{"compound": "Ti2NAs", "space_group": "P63/mmc", "system": "Pb substituting for Ti, 1 in 16", "method": "DFT (r2SCAN)", "density of states within about 0.4 eV of the Fermi level [states/eV per atom]": 0.425}
{"compound": "chalcopyrite CuAlTe2", "observed": "band gap 2.06 eV", "method": "hybrid DFT (HSE06)", "theoretical widest gap near the Fermi level [eV]": 2.246, "theoretical gap between filled and empty levels [eV]": 2.246}
{"compound": "Sb2SeTe2", "space_group": "P-1", "system": "neutral Sb-site vacancy (next to 2 Se and 4 Te), 30-atom supercell, elemental reference states", "method": "BLYP+D3(BJ)", "remark": "doubtful: it includes the strain energy of another functional's geometry", "formation energy [eV]": 1.87}
{"compound": "MoPd7", "space_group": "Fmmm", "system": "Zn replacing Pd (next to 2 Mo and 10 Pd), 1 in every 28 substituted", "method": "vdW-DF2", "remark": "doubtful: it includes the strain energy of another functional's geometry", "substitution energy [eV]": -0.49}
{"compound": "V9Mo2", "space_group": "C2/m", "system": "(1 1 0) slab, 7.9 Å slab", "method": "DFT (r2SCAN)", "mean distance to the nearest neighbour [Å]": 2.454, "distance between the film's outermost nuclei [Å]": 6.960, "shortest distance between two atoms [Å]": 2.313}
{"compound": "GaAl2P3", "space_group": "P31m", "system": "(10-10) slab, 5.8 Å slab", "method": "DFT (r2SCAN)", "ionization potential [eV]": 5.98}
{"compound": "Ti3AuAl2", "space_group": "Cmmm", "system": "(100) surface, 5.8 Å film", "method": "DFT (r2SCAN)", "work function [eV]": 4.01}
{"compound": "FeGe2", "space_group": "I4/mcm", "system": "Sn replacing Ge, 1 in every 16 substituted", "method": "DFT (r2SCAN)", "substitution energy [eV]": 0.31}
{"compound": "Ca6SO2Cl6", "space_group": "P-31m", "method": "rVV10", "hole mass (harmonic mean over directions) [m_e]": 1.201, "shear modulus (Hill average) [GPa]": 14.56, "Young's modulus (Hill average) [GPa]": 37.71, "highest zone-centre vibration of the computed cell [cm⁻¹]": 337.1, "energy of mixing from Ca2SCl2 and Ca2OCl2 in the P-3m1 structure [meV/atom]": 33.62, "Poisson's ratio (Hill average)": 0.295}
{"compound": "zinc-blende BeSe", "space_group": "F-43m", "system": "P substituting for Be, 1 in 27", "method": "DFT (LDA)", "remark": "doubtful", "net spin moment of the cell [μB]": 0.330, "largest spin moment on one atom [μB]": 0.075}
{"compound": "LiFeO3", "space_group": "P1", "system": "neutral O-site vacancy (site 6 of 6), periodic cell with 30 atoms", "method": "DFT (PBEsol)", "remark": "not the ground state", "net spin moment of the cell [μB]": 16, "largest spin moment on one atom [μB]": 1.950}
{"compound": "Mn3Fe2Co2", "space_group": "R3m", "system": "(11-20) slab, 6.0 Å slab", "method": "DFT (r2SCAN)", "net magnetic moment [μB per atom]": 2.66}